| Compound | Symmetry | Case | Method | Result | measured |
|---|---|---|---|---|---|
| KCa(CO3)F | P-6m2 | - | HSE06 hybrid DFT | calculated band-gap energy 6.22 eV | - |
| chalcopyrite AgAlSe2 | - | - | r²SCAN+rVV10 | γ_(001) for the most stable termination 0.67 J/m² | - |
| Sr(NO3)2 | Pa-3 | - | HSE06 hybrid DFT | volume 13.4 Å3/atom | volume = 13.29 Å³/atom (173 K, diffraction) |
| Ca2PdSi | P21/m | - | r2SCAN meta-GGA | net spin moment 0.00 μB/atom | - |
| A15 V3Sb | - | (211) surface plane | r2SCAN meta-GGA | work function Φ 4.04 eV | - |
| Fe4GaAl3 | I4/mmm | elements: metals | r2SCAN meta-GGA | lowest E_f (antisite pair) -0.04 eV | - |
| Sc5GeAs2 | Pnma | - | r²SCAN+rVV10 | elongation of the equilibrium crystal shape 1.01; flatness of the Wulff polyhedron 1.06; largest {hkl} Wulff area fraction 14 %; mean surface energy of the equilibrium morphology 1.423 J/m²; formation energy of a 5 nm nanoparticle -0.909 eV atom⁻¹; ECS sphericity 0.97 | - |
| TlAgPbAs2S5 | P-1 | Ge on As's site | the study of a defect (r²SCAN+rVV10, against HSE06's band edges) | mid-gap defect formation energy in the most favourable chemical-potential limit 0.66 eV | - |
| La3Mg4Sn4 | Immm | - | r2SCAN meta-GGA | calculated band-gap energy 0.00 eV | - |
| orthorhombic KMgCl3 | - | - | HSE06 hybrid DFT | calculated band-gap energy 6.56 eV | - |
| CdZn2Se3 | Cc | neutral vacancy on the Se sublattice (VSe) | r²SCAN+rVV10 | M_tot(with vacancy) − M_tot(pristine) 0.00 μB | - |
| Ag2MgSiS4 | Pc | neutral vacancy on the S sublattice (VS), S-rich | r²SCAN+rVV10 | E_f 2.71 eV | - |
| orthorhombic Sr2ScGaO5 | - | (110) surface plane | r2SCAN meta-GGA | surface energy γ 1.40 J/m² | - |
| Rb2SiAs2 | Ibam | - | r²SCAN+rVV10 | formation energy -0.58 eV atom⁻¹ | - |
| LiBa3Mg | Cmcm | - | DFT (PBEsol) | elastic shear modulus 8 GPa; Young's modulus of elasticity 19 GPa | - |
| PbBiVO5 | C2/m | (001) surface | r2SCAN meta-GGA | surface energy γ 0.51 J/m² | - |